DFT-r2SCAN run on ordered Ga0.5Al0.5BN2 (No. 8) finished: a-axis length = 10.49 angstrom, length of lattice vector b = 2.842 angstrom, cell length c = 5.007 angstrom, D_calc = 4.355 g/cc, average nearest-neighbour interatomic distance = 1.667 angstrom, conventional unit-cell parameter β = 117.1 degrees
DFT-r2SCAN run on CrHfTi2 (No. 71) finished: a-axis length = 3.139 angstrom, length of lattice vector b = 4.653 angstrom, cell length c = 9.235 angstrom, D_calc = 8.031 g/cc, average nearest-neighbour interatomic distance = 2.587 angstrom
DFT-r2SCAN run on CdCu2Se3SnTe (No. 8) finished: a-axis length = 8.431 angstrom, length of lattice vector b = 8.405 angstrom, cell length c = 7.182 angstrom, D_calc = 5.788 g/cc, average nearest-neighbour interatomic distance = 2.494 angstrom, conventional unit-cell parameter β = 125.4 degrees
DFT-r2SCAN run on MgB2GeO6 (R-3) finished: a-axis length = 4.573 angstrom, cell length c = 14.40 angstrom, D_calc = 4.097 g/cc, average nearest-neighbour interatomic distance = 1.502 angstrom
r²SCAN+D3(BJ) run on HfS5SeSn2 (No. 8), uniaxial strain ∥ [001]: -1.5% finished: a-axis length = 13.69 angstrom, length of lattice vector b = 3.672 angstrom, cell length c = 8.673 angstrom, D_calc = 5.164 g/cc, average nearest-neighbour interatomic distance = 2.562 angstrom, shortest S–neighbor distance in the first coordination shell = 2.522 angstrom
DFT-r2SCAN run on ordered Ga0.5Al0.5N (No. 166) finished: a-axis length = 2.922 angstrom, cell length c = 14.32 angstrom, D_calc = 5.868 g/cc, average nearest-neighbour interatomic distance = 2.052 angstrom, shortest Al–neighbor distance in the first coordination shell = 2.037 angstrom, maximum distance from Al to its first-shell neighbors = 2.037 angstrom
DFT-HSE06 run on ordered LiIn0.5Al0.5Se0.5S1.5 (No. 1), biaxially strained by +1.6% in the (001) plane finished: a-axis length = 5.772 angstrom, length of lattice vector b = 5.830 angstrom, cell length c = 6.680 angstrom, D_calc = 3.075 g/cc, average nearest-neighbour interatomic distance = 2.355 angstrom, shortest Li–neighbor distance in the first coordination shell = 2.444 angstrom
DFT-PBEsol run on B2NP (No. 115) finished: a-axis length = 2.886 angstrom, cell length c = 4.134 angstrom, D_calc = 3.212 g/cc, average nearest-neighbour interatomic distance = 1.728 angstrom, shortest N–neighbor distance in the first coordination shell = 1.675 angstrom, maximum distance from N to its first-shell neighbors = 1.675 angstrom
DFT-r2SCAN run on Ag3Hf2TiZr6 (No. 65), biaxially strained by +3% in the (001) plane finished: a-axis length = 4.588 angstrom, length of lattice vector b = 13.78 angstrom, cell length c = 8.102 angstrom, D_calc = 8.271 g/cc, average nearest-neighbour interatomic distance = 3.035 angstrom, shortest Ti–neighbor distance in the first coordination shell = 3.079 angstrom
rev-vdW-DF2 run on MoSeTe (No. 160), biaxially strained by +3% in the (0001) plane finished: a-axis length = 3.528 angstrom, cell length c = 19.83 angstrom, D_calc = 7.050 g/cc, average nearest-neighbour interatomic distance = 2.630 angstrom, shortest Mo–neighbor distance in the first coordination shell = 2.574 angstrom, maximum distance from Mo to its first-shell neighbors = 2.742 angstrom
DFT-HSE06 run on ordered In0.2Ga0.8P0.4As0.6 (No. 160), 2 GPa finished: a-axis length = 3.983 angstrom, cell length c = 48.87 angstrom, D_calc = 5.048 g/cc, average nearest-neighbour interatomic distance = 2.403 angstrom, shortest P–neighbor distance in the first coordination shell = 2.341 angstrom, maximum distance from P to its first-shell neighbors = 2.484 angstrom
DFT-r2SCAN run on NiCuSb2 (P-3m1), +2% biaxial strain in the (11-20) plane finished: a-axis length = 4.108 angstrom, cell length c = 5.207 angstrom, D_calc = 8.139 g/cc, average nearest-neighbour interatomic distance = 2.610 angstrom, shortest Sb–neighbor distance in the first coordination shell = 2.617 angstrom, maximum distance from Sb to its first-shell neighbors = 2.766 angstrom [observed: unstrained NiCuSb2 (P-3m1): a = 4.051, c = 5.138 Å (diffraction)]
DFT-PBEsol run on vacancy-ordered double perovskite cesium hexachloroplatinate(IV) (No. 225), 4 GPa finished: a-axis length = 9.571 angstrom, D_calc = 5.104 g/cc, average nearest-neighbour interatomic distance = 2.552 angstrom, shortest Pt–neighbor distance in the first coordination shell = 2.314 angstrom, maximum distance from Pt to its first-shell neighbors = 2.314 angstrom, volume strain εV = -16.92 % [observed: Cs2PtCl6 (Fm-3m) at ambient pressure: a = 10.19 Å (powder), density 4.197 g/cm³]
r²SCAN+D3(BJ) run on vulcanite cupric telluride, biaxially strained by +4.5% in the (001) plane finished: a-axis length = 3.349 angstrom, length of lattice vector b = 4.153 angstrom, cell length c = 6.663 angstrom, D_calc = 6.850 g/cc, average nearest-neighbour interatomic distance = 2.610 angstrom, shortest Te–neighbor distance in the first coordination shell = 2.610 angstrom [observed: CuTe (Pmmn): a = 3.1, b = 4.02, c = 6.86 Å (diffraction, on the paper's own axes); unstrained CuTe (Pmmn): density 7.1 g/cm³]
DFT-r2SCAN run on Cd2V2O7 (C2/m) finished: a-axis length = 7.058 angstrom, length of lattice vector b = 9.063 angstrom, cell length c = 5.006 angstrom, D_calc = 4.668 g/cc, average nearest-neighbour interatomic distance = 1.808 angstrom, conventional unit-cell parameter β = 102.9 degrees [observed: a = 7.088, b = 9.091, c = 4.963 Å (on the paper's own axes)]
DFT-r2SCAN run on Ge3Si5 (R3m) finished: a-axis length = 3.905 angstrom, cell length c = 38.26 angstrom, D_calc = 3.533 g/cc, average nearest-neighbour interatomic distance = 2.380 angstrom
DFT-r2SCAN run on Ge5SSe3Te (R3m), -1% biaxial strain in the (0001) plane finished: a-axis length = 3.907 angstrom, cell length c = 54.52 angstrom, D_calc = 5.252 g/cc, average nearest-neighbour interatomic distance = 2.628 angstrom, shortest Te–neighbor distance in the first coordination shell = 2.743 angstrom, maximum distance from Te to its first-shell neighbors = 3.292 angstrom
DFT-r2SCAN run on CaNa2SSnTe3 (No. 8), biaxially strained by +3% in the (100) plane (remark: doubtful: two programs disagree under PBEsol) finished: a-axis length = 9.084 angstrom
DFT-HSE06 run on CdO6TeTi (No. 149) finished: a-axis length = 5.145 angstrom, cell length c = 4.849 angstrom, D_calc = 5.735 g/cc, average nearest-neighbour interatomic distance = 1.969 angstrom
DFT-HSE06 run on Al2Bi3GaH3Rb3 (No. 146) finished: a-axis length = 7.817 angstrom, cell length c = 19.25 angstrom, D_calc = 4.941 g/cc, average nearest-neighbour interatomic distance = 2.213 angstrom
DFT-r2SCAN run on Ga2S2Se2Sr (No. 66) finished: a-axis length = 6.169 angstrom, length of lattice vector b = 10.74 angstrom, cell length c = 10.81 angstrom, D_calc = 4.163 g/cc, average nearest-neighbour interatomic distance = 2.448 angstrom, average distance between Ga and its 4 nearest neighbours = 2.359 angstrom
DFT-r2SCAN run on Al6ScTi (No. 123) finished: a-axis length = 4.023 angstrom, cell length c = 8.035 angstrom, D_calc = 3.253 g/cc, average nearest-neighbour interatomic distance = 2.814 angstrom
DFT-r2SCAN run on Co2CuIn (No. 123) finished: a-axis length = 3.661 angstrom, cell length c = 4.045 angstrom, D_calc = 9.074 g/cc, average nearest-neighbour interatomic distance = 2.589 angstrom, average distance between Co and its 12 nearest neighbours = 2.681 angstrom
DFT-HSE06 run on Cd2PoS (No. 122) finished: a-axis length = 6.330 angstrom, cell length c = 12.50 angstrom, D_calc = 6.179 g/cc, average nearest-neighbour interatomic distance = 2.656 angstrom, average distance between S and its 4 nearest neighbours = 2.572 angstrom